DFT results

Compound  Space group  Case  Functional  Remark  Result  measured
TaTi3P4  C2  8 GPa  r2SCAN  -  unit cell dimension a 4.616 angstrom; unit-cell edge length b 11.19 angstrom; lattice parameter c 4.614 angstrom; mass density 6.250 g/cm3; average nearest-neighbor distance 2.459 angstrom; min. P–1NN distance 2.456 angstrom  -
Hg3SeTe2  I-4m2  4 GPa  PBEsol  -  unit cell dimension a 4.441 angstrom; lattice parameter c 18.52 angstrom; mass density 8.509 g/cm3; average nearest-neighbor distance 2.685 angstrom; min. Te–1NN distance 2.747 angstrom; longest Te–X distance (X = first-shell neighbor) 2.747 angstrom  -
BeAs2  C2/c  8 GPa  HSE06  -  unit cell dimension a 10.36 angstrom; unit-cell edge length b 10.36 angstrom; lattice parameter c 8.121 angstrom; mass density 5.114 g/cm3; average nearest-neighbor distance 2.159 angstrom; min. Be–1NN distance 2.137 angstrom  -
MnNi5Ga6  Immm  +2% biaxial strain in the (001) plane  PBEsol  not the ground state  unit cell dimension a 4.080 angstrom; unit-cell edge length b 6.053 angstrom; lattice parameter c 11.88 angstrom; mass density 8.682 g/cm3; average nearest-neighbor distance 2.468 angstrom; min. Ga–1NN distance 2.444 angstrom  -
Co6Cu2AgAl6  Fmmm  -  PBEsol  -  unit cell dimension a 3.970 angstrom; unit-cell edge length b 11.92 angstrom; lattice parameter c 15.56 angstrom; mass density 6.772 g/cm3; average nearest-neighbor distance 2.463 angstrom  -
Ag2HfWO6  R3  -  HSE06  -  unit cell dimension a 5.392 angstrom; lattice parameter c 16.52 angstrom; mass density 8.073 g/cm3; average nearest-neighbor distance 2.028 angstrom  -
NbS2  P63/mmc  -  r2SCAN+D3(BJ)  -  unit cell dimension a 3.348 angstrom; lattice parameter c 23.55 angstrom; mass density 4.561 g/cm3; average nearest-neighbor distance 2.470 angstrom  NbS2 (phase not stated): density = 4.4 g/cm³
ZnSbAs  P3m1  under biaxial strain of -1.5% in the (0001) plane  r2SCAN  -  unit cell dimension a 3.818 angstrom; lattice parameter c 5.048 angstrom; mass density 6.831 g/cm3; average nearest-neighbor distance 2.692 angstrom; min. Sb–1NN distance 2.823 angstrom; longest Sb–X distance (X = first-shell neighbor) 2.881 angstrom  -
In5AsSb4  R3m  -  r2SCAN  -  unit cell dimension a 4.576 angstrom; lattice parameter c 56.02 angstrom; mass density 5.571 g/cm3; average nearest-neighbor distance 2.778 angstrom  -
Y2SnC  P63/mmc  [11-20] axis strained uniaxially by -3.6%  r2SCAN  -  unit cell dimension a 3.630 angstrom; lattice parameter c 15.81 angstrom; mass density 5.814 g/cm3; average nearest-neighbor distance 2.671 angstrom; min. Sn–1NN distance 3.327 angstrom; longest Sn–X distance (X = first-shell neighbor) 3.630 angstrom  -
Sn5S2SeTe2  R-3m  -  r2SCAN  -  unit cell dimension a 4.304 angstrom; lattice parameter c 52.35 angstrom; mass density 5.883 g/cm3; average nearest-neighbor distance 3.003 angstrom; min. Sn–1NN distance 2.936 angstrom; longest Sn–X distance (X = first-shell neighbor) 3.151 angstrom  -
LaAgTiO4  P4/nmm  at 3 GPa  HSE06  -  unit cell dimension a 3.695 angstrom; lattice parameter c 13.38 angstrom; mass density 6.519 g/cm3; average nearest-neighbor distance 2.058 angstrom; min. La–1NN distance 2.370 angstrom; longest La–X distance (X = first-shell neighbor) 2.661 angstrom  LaAgTiO4 (P4/nmm) at ambient pressure: a = 3.747, c = 13.275 Å (diffraction)
Ga5Al3As8  R3m  ordered R3m structure with 38% unlike-atom pairs  HSE06  doubtful: the cell may not be fully relaxed  unit cell dimension a 4.019 angstrom; lattice parameter c 78.71 angstrom; mass density 4.655 g/cm3; average nearest-neighbor distance 2.460 angstrom  -
YUO4  P4/mmm  -  PBEsol  -  unit cell dimension a 3.735 angstrom; lattice parameter c 5.306 angstrom; mass density 8.771 g/cm3; average nearest-neighbor distance 2.268 angstrom; min. Y–1NN distance 2.325 angstrom; longest Y–X distance (X = first-shell neighbor) 2.325 angstrom  -
Cu2STe  R3m  3 GPa  r2SCAN  -  unit cell dimension a 3.705 angstrom; lattice parameter c 60.08 angstrom; mass density 6.000 g/cm3; average nearest-neighbor distance 2.296 angstrom; min. S–1NN distance 2.172 angstrom; longest S–X distance (X = first-shell neighbor) 2.245 angstrom  -
C16H22Br6F2N2Sn  P-1  -  rVV10  -  unit cell dimension a 7.239 angstrom; unit-cell edge length b 8.115 angstrom; lattice parameter c 11.04 angstrom; mass density 2.424 g/cm3; average nearest-neighbor distance 1.336 angstrom  -